Simulation summary

## YAlO₃ [R3̄]
HSE03 results
calculated smallest direct gap: 6.306 eV

## rhombohedral LaAlO3 [R-3c], +1% biaxial strain in the (0001) plane
r2SCAN0 results
calculated smallest direct gap: 6.721 eV
lab value: unstrained LaAlO3 (R-3c): band gap = 5.6 eV (single crystal, optical measurement)

## Ca3SnTi2O9 [Cmmm]
PBE+U results
calculated smallest direct gap: 3.287 eV

## AcBr₃ [P6₃/m]
DFT-HSE06 results
calculated smallest direct gap: 5.201 eV

## 2H-AlN
WC results
calculated smallest direct gap: 4.110 eV
lab value: band gap = 6.0 eV (wurtzite, 300 K)

## rock-salt NaF, at a pressure of 8 GPa
GW (G0W0@PBE) results
calculated smallest direct gap: 11.71 eV
lab value: NaF (Fm-3m) at ambient pressure: band gap = 11.5 eV (approximate value)

## AlB₃As₄ [Amm2]
HSE06@PBE results
calculated smallest direct gap: 1.165 eV

## HfSiC₂ [P3m1]
rSCAN results
calculated smallest direct gap: 1.544 eV

## HfWO5 [Pmc21]
PBE+U results
calculated smallest direct gap: 2.393 eV

## vacancy-ordered double perovskite Rb₂TeBr₆ [Fm3̄m]
HSE06@PBE results
calculated smallest direct gap: 2.934 eV

## In₂YAlN₄ [P3m1], +2.25% equibiaxial strain in (0001), other strain components zero
mBJ results
calculated smallest direct gap: 1.583 eV

## AlB₃N₄ [Pm], +1.8% shear deformation between [100] and [010]
GFN1-xTB (tight binding) results
calculated smallest direct gap: 0.858 eV

## Al₃P₃N₈ [P6̄], at a pressure of 15 GPa
DFT (LDA) results
calculated smallest direct gap: 0.605 eV

## HfO2 [P42/nmc], at 12 GPa
revPBE results
calculated smallest direct gap: 4.841 eV
lab value: HfO2 (phase not stated) at ambient pressure: smallest direct gap = 5.9 eV

## WMoSe3Te, sheet, +1.5% uniaxial strain along a shortest lattice vector
DFT-PBEsol results
calculated smallest direct gap: 1.344 eV

## SnS, atomically thin sheet
DFT-HSE06 results
calculated smallest direct gap: 1.844 eV

## cubic CsSnBr₃, +2% uniaxial deformation along [110], cell otherwise fixed
HSE06@PBE results
calculated smallest direct gap: 1.293 eV

## MgS₂ [R3̄m], +4.5% shear deformation between [0001] and [11̄00]
DFT-r2SCAN results
calculated smallest direct gap: 1.442 eV

## Sb₄GaVO₁₀ [Cm]
DFT (LDA) results
calculated smallest direct gap: 2.188 eV

## In2GaAsSb2 [Pmn21], +2.4% uniaxial strain along [100], other dimensions held
r2SCANh results
calculated smallest direct gap: 0.436 eV

## SnSi₃O₈ [C2]
GW (G0W0@PBE) results
calculated smallest direct gap: 6.619 eV

## Ga3AlP2Sb2 [Amm2]
GW (G0W0@PBE) results
calculated smallest direct gap: 0.725 eV

## In₂AlSb₃ [I4̄m2]
DFT (LDA) results
calculated smallest direct gap: 0.262 eV

## TlBiTe₂ [R3̄m]
HSE06@PBE results
calculated smallest direct gap: 0.692 eV

## GeSi₂O₆ [C222], biaxial ε∥ = -1%, (001) plane
HSE06@PBE results
calculated smallest direct gap: 6.745 eV

## CdTiP₂ [R3m]
DFT-PBEsol results
calculated smallest direct gap: 1.039 eV

## Sr₂SnZrO₆ [I4/m]
optB88-vdW results
calculated smallest direct gap: 4.008 eV

## Mg₂SnSiN₄ [I4̄], -0.8% [001] uniaxial strain
DFT-PBE results
calculated smallest direct gap: 2.346 eV

## A-type Y2O3 [P-3m1], +2% biaxial strain in the (11-20) plane
DFT-PBEsol results
calculated smallest direct gap: 4.300 eV
lab value: unstrained Y2O3 (Ia-3): band gap = 5.6 eV (approximate value)

## Li₂AsPS₆ [Cm], +3% equibiaxial strain in (100), other strain components zero
HSE06@PBE results
calculated smallest direct gap: 2.886 eV

## chalcopyrite AgAlTe₂, biaxial ε∥ = +0.75%, (001) plane
HSE06@PBE results
calculated smallest direct gap: 1.829 eV
lab value: unstrained AgAlTe2 (chalcopyrite, I-42d): band gap = 2.27 eV (direct)

## W₃MoSe₈ [Pmm2]
r2SCAN+rVV10 results
calculated smallest direct gap: 1.186 eV